Benchmark for tetragonal LaOBiS2

Lattice constant a
- lab: 4.065 Å (tetragonal layered, CeOBiS2 type, 300 K, synchrotron powder XRD)
- calculated, PBE+D3(BJ): 4.019 Å
- calculated, r2SCAN+D3(BJ): 4.027 Å

Lattice constant c
- lab: 13.861 Å (tetragonal layered, CeOBiS2 type, 300 K, synchrotron powder XRD)
- calculated, r2SCAN+D3(BJ): 13.97 Å
- calculated, PBE+D3(BJ): 13.9 Å

Band gap
- lab: 1.1 eV (layered BiS2-type, ceramic, 300 K, ultraviolet photoemission)
- lab: 1.0 eV (tetragonal layered, CeOBiS2 type, powder, diffuse reflectance)
- calculated, r2SCAN+D3(BJ): 1.10 eV
- calculated, r2SCAN+D4: 1.05 eV
- calculated, PBE+rVV10L: 0.86 eV
- calculated, G0W0 with spin-orbit coupling: 0.83 eV
- calculated, HSE03: 1.18 eV
- calculated, GW (G0W0@r2SCAN): 1.37 eV
- calculated, rev-vdW-DF2: 0.82 eV
- calculated, vdW-DF: 0.94 eV
- calculated, HSE06: 1.24 eV
- calculated, PBE: 0.81 eV
- calculated, r2SCAN: 1.07 eV
- calculated, mBEEF: 1.00 eV
- calculated, r2SCAN+rVV10: 1.02 eV
- calculated, LDA: 0.77 eV